Calculated properties

r2SCAN+U predicts that BaCoEr<sub>2</sub>O<sub>5</sub> (Pnma) has an electron effective mass of 5.90 mₑ.
r2SCAN predicts that Cd2Re2O7 (Fd-3m) has a bare Drude plasma energy of 0.91 eV, a fraction of incident sunlight absorbed by an opaque specimen of 67 %, a visible light transmittance of a 10 nm film of 84 % and an interband ε<sub>2</sub> averaged over 800–2500 nm of 18.
r2SCAN+rVV10 gives C4H10N2O10Zn (C2/c) a cell volume per atom of 8.7 Å3/atom. When it is measured, the volume is 8.90 Å³/atom (293 K, diffraction).
r2SCAN gives Ge<sub>3</sub>N<sub>2</sub>Y<sub>7</sub> (Cmmm) a lightness (L*) of 69, a CIELAB a* (+ red, − green) of 1, a color parameter b* of -3 and a C*<sub>ab</sub> of 3.